First-principles data

Compound & Space group & Case & Theory & Remark & Result & lab value \\
\hline
CoNiAl$_{2}$ & P4/mmm, no. 123 & - & DFT (PBE) & - & lattice constant a 2.898 Å; lattice constant c 5.690 Å; density 5.961 g/cm³; mean distance to the nearest neighbour 2.488 Å; shortest distance between two atoms 2.481 Å & - \\
Na$_{2}$In$_{3}$SnPb$_{2}$ & Pmmm, no. 47 & - & DFT (PBE) & - & volume 28 Å³/atom & - \\
hexagonal zinc indium sulfide & P6$_{3}$mc, no. 186 & - & PBEsol0 & - & computed smallest direct gap 1.684 eV & band gap = 2.4 eV (hexagonal, powder, UV-vis diffuse reflectance) \\
InGaSe2 & R3m & sheet, 2 layers & PBE+D3(BJ) & doubtful & ionization energy 5.7 eV & - \\
CdTiCl$_{6}$ & - & 2D sheet & AM05 & - & computed band gap 2.0 eV & - \\
W2MoS3O6 & Cmmm & - & DFT (PBEsol) & - & energy of formation -1.2 eV/atom & - \\
CdHgSe$_{2}$ & P3m1, no. 156 & (11-20) surface plane, 4.4-Å-thick slab & DFT (PBE) & - & ionization energy 5.7 eV & - \\
half-Heusler MgCuSn & - & - & DFT-LDA & - & density of states within about 0.2 eV of the Fermi level 0.321 states/eV per atom; mean Fermi velocity 10.65 10⁵ m/s & - \\
InS (indium monosulfide) & P-6m2, no. 187 & 2D sheet, 1-layer slab & HSEsol & - & electron affinity 4.3 eV & - \\
BiInO$_{3}$ (bismuth indate) & Pnma, no. 62 & (100) surface plane, 9.1-Å-thick slab & DFT (PBE) & - & mean distance to the nearest neighbour 2.155 Å; distance between the film's outermost nuclei 7.967 Å; shortest distance between two atoms 2.096 Å & - \\
ThAl3 & P63/mmc & - & r2SCAN meta-GGA & - & density of states within about 0.4 eV of the Fermi level 0.454 states/eV per atom & - \\
HfS$_{2}$ (hafnium disulfide) & - & 2D sheet & DFT (PBE) & - & lattice constant a 3.643 Å; height between the outermost atoms 2.890 Å & - \\
ScSb$_{3}$Te$_{6}$ & Cm, no. 8 & - & HSEsol & - & computed widest gap near the Fermi level 0.578 eV; computed gap between filled and empty levels 0.578 eV & - \\
K$_{4}$PtGeF$_{12}$ & P-3m1, no. 164 & neutral F interstitial (F$_\text{i}$), 36-atom cell, chemical potentials of the pure elements & DFT (PBEsol) & - & defect formation energy 0.9 eV & - \\
Li$_{2}$ZnSi$_{3}$ & P3m1, no. 156 & - & optB86b-vdW & - & density of states within about 0.2 eV of the Fermi level 0.198 states/eV per atom & - \\
alpha-LiH$_{2}$N & - & neutral N vacancy (V$_\text{N}$), 32-atom cell, chemical potentials of the pure elements & WC & doubtful: it includes the strain energy of another functional's geometry & defect formation energy 3.1 eV & - \\
TaW$_{2}$ & Fmmm, no. 69 & (001) surface plane, 6.7-Å-thick slab & DFT (PBE) & - & work function 4.5 eV & - \\
MgTiO$_{3}$ (magnesium titanate) & - & (0001)-oriented film, thickness of about 9 Å, with substitution of the outermost Mg by Ge & HSE03 & - & electron affinity 3.4 eV & - \\
RuNiSi$_{4}$ & P4/mmm, no. 123 & (101) surface plane, 9.6-Å-thick slab & PET-MAD-S 1.6 (machine-learned potential) & - & surface energy 1.2 J/m2 & - \\
tetragonal rutile vanadium dioxide & - & (100) surface plane, 9.1-Å-thick slab & DFT (PBEsol) & - & mean distance to the nearest neighbour 1.825 Å; distance between the film's outermost nuclei 8.743 Å; shortest distance between two atoms 1.742 Å & - \\
α-chromium & - & - & r2SCAN meta-GGA & doubtful & density of states within about 0.4 eV of the Fermi level 0.678 states/eV per atom; Drude plasma energy (mean over directions) 6.990 eV; resistivity times mean free path, ρλ (mean over directions) 6.311 10⁻¹⁶ Ω m² & - \\
Mg$_{2}$HgS$_{2}$Se & P3m1, no. 156 & Se-site Sb (Sb$_\text{Se}$), on 1 of 4 sublattice sites & RPBE & doubtful: the moment doesn't fit the electron count, so bands are partly filled on this k-mesh & net spin moment of the cell 0.555 μB; largest spin moment on one atom 0.217 μB & - \\
anosovite-type tantalum(V) nitride & - & (001) surface plane, 15.4-Å-thick slab & DFT (PBEsol) & - & electron affinity 3.6 eV & - \\
Pb$_{2}$CGe & R3m, no. 160 & (11-20) surface plane, 4.0-Å-thick slab & DFT (PBEsol) & - & surface energy 0.5 J/m2 & - \\
Ag3Cu2AuIn2 & Pmm2 & - & PW91 & doubtful: it includes the strain energy of another functional's geometry & energy of formation 0.1 eV/atom & - \\
zinc-blende GaP & F-43m & (110) surface, 13.5 Å film & rSCAN & doubtful: it includes the strain energy of another functional's geometry & surface energy 0.9 J/m2 & surface energy = 0.94 J/m² ((110) face, fracture energy, fracture experiments) \\
beta-silicon nitride & - & (0001) surface plane, 7.3-Å-thick slab & DFT-LDA & - & electron affinity 4.2 eV & Si3N4 (amorphous): electron affinity = 2.1 eV \\
Zn$_{2}$SSe & P3m1, no. 156 & (11-20) surface plane, 5.9-Å-thick slab & DFT (PBE) & - & electron affinity 3.6 eV & - \\
CoPtGeSi & Pmn2$_{1}$, no. 31 & (100) surface plane, 3.5-Å-thick slab & r2SCAN meta-GGA & - & mean distance to the nearest neighbour 2.310 Å; distance between the film's outermost nuclei 2.869 Å; shortest distance between two atoms 2.257 Å & - \\
wurtzite zinc selenide & - & - & r2SCAN+D4 & doubtful: it includes the strain energy of another functional's geometry & energy of formation -0.8 eV/atom & ZnSe (zincblende, F-43m): formation enthalpy = -163.2 kJ/mol (300 K) \\
InGa2Al2Sb5 & R3m & - & r2SCAN meta-GGA & - & mean electron mass 0.04 m_e & - \\
GeSb$_{2}$Se$_{4}$ & R3m, no. 160 & - & rev-vdW-DF2 & - & volume 26 Å³/atom & - \\